Ag5CuSn6 in P-3m1 (-1.5% biaxial strain in the (0001) plane) was studied in LDA (VWN), where its density of states within about 0.4 eV of the Fermi energy equals 0.335 states/eV per atom. EuLaAu7 in R-3m was studied in PBE+U, where its cell length a equals 5.784 angstrom and its lattice parameter c equals 41.33 angstrom. Within HSE06@PBE, Zn4S3Se in P3m1 (+1.2% shear strain between [0001] and [1-100]) is found to have a computed energy gap of 2.47 eV. Within DFT-PBE, Sc2AlN3 in P-3m1 (on the lattice of Sc2GaN3) is found to have a bulk modulus B_0 of 178 GPa. Sn5GeSi4 in R3m (+2% biaxial strain in the (11-20) plane) was studied in DFT-PBEsol, where its density of states within about 0.2 eV of the Fermi energy equals 0.200 states/eV per atom, its strain energy equals 5.975 meV atom⁻¹ and its half-trace of the in-plane stress tensor (compression negative) equals 1.819 GPa. Sn2Si3 in Imm2 (+0.5% biaxial strain in the (100) plane) was studied in DFT (LDA), where its volume equals 25.2 Å³ per atom. Within DFT-PBEsol, LaPdSb2 in P4/nmm is found to have a volume of 24.8 Å³ per atom. HfPtSi in F-43m was studied in DFT-PBEsol, where its hole effective mass m_h* harmonically averaged over directions equals 0.423 m_0. Within LAK, LaAl2Ge2 in P-3m1 is found to have a density of states within about 0.2 eV of the Fermi energy of 0.334 states/eV per atom. Within HSE06+D4, α-Si3N4 (-1% biaxial strain in the (11-20) plane) is found to have a computed minimum direct energy gap of 6.055 eV. When unstrained Si3N4 (P31c) is measured, the optical gap is 5.6 eV (powder, diffuse reflectance edge). cristobalite-type BPO4 in I-4 (-1.5% uniaxial strain along [110]) was studied in DFT-PBE, where its softest optical mode frequency at q = 0 (negative if unstable) equals 219.5 cm-1, its direction-averaged optical dielectric constant equals 2.606 and its polarization-averaged long-wavelength refractive index equals 1.614. Experimentally, unstrained BPO4 (high-cristobalite type, I-4) has a refractive index of 1.597 (at 589 nm, mean index). Experimentally, unstrained BPO4 (tetragonal I-4) has an electronic permittivity of 2.7 (single crystal, in the basal plane, 300 K, FTIR reflectivity). Within DFT-PBE, MgMnSSe in Pmm2 (remark: not the ground state) is found to have a conduction-band effective mass of 1.58 m_0. Within DFT-PBE, a sheet of TaWSe4 (+1.2% uniaxial strain along a shortest lattice vector) is found to have a density of states within about 0.2 eV of the Fermi energy of 0.512 states/eV per atom, a strain energy of 1.378 meV atom⁻¹ and a uniaxial stress as force per unit width (positive for tension) of 1.156 N/m. Within DFT-PBEsol, Ga5AlN4As2 in P3m1 (+0.75% shear strain between [0001] and [1-100]) is found to have a strain energy of 0.097 meV atom⁻¹ and a shear stress component of 0.300 GPa. Ge2Si5C5 in P3m1 was studied in GFN1-xTB (tight binding) (remark: doubtful: it relaxed to a cell whose proportions differ from the given one's by over 8%), where its softest optical mode frequency at q = 0 (negative if unstable) equals -42.79 cm-1. GaAlN2 in Cm (-1.2% biaxial strain in the (100) plane) was studied in CHGNet 0.3.0 (machine-learned potential), where its volume equals 11.0 Å³ per atom. PdPb2 in I4/mcm was studied in DFT-PBE, where its density of states within about 0.2 eV of the Fermi energy equals 0.488 states/eV per atom. ScYN2 in P3m1 was studied in DFT-r2SCAN, where its hole effective mass m_h* harmonically averaged over directions equals 0.460 m_0. EuCaTi2O6 in P4/mmm was studied in DFT-PBEsol, where its volume equals 11.5 Å³ per atom. Within DFT-HSE06, a nanosheet of Ge2SSe is found to have an E_vac − E_CBM of 3.05 eV. Ti2VMn2Zn3 in Amm2 was studied in MACE-MPA-0 (machine-learned potential) (remark: without LO-TO splitting), where its top zone-centre optical mode equals 228 cm-1. Ni2Ge in P63/mmc (at 4.5 GPa) was studied in DFT-PBEsol, where its density of states within about 0.2 eV of the Fermi energy equals 0.593 states/eV per atom. A nanosheet of VSe2 was studied in DFT-PBE (remark: without LO-TO splitting), where its top zone-centre optical mode equals 339 cm-1. CaAg2O2 in I41/amd was studied in DFT-PBEsol, where its formation energy per atom equals -1.16 eV atom⁻¹.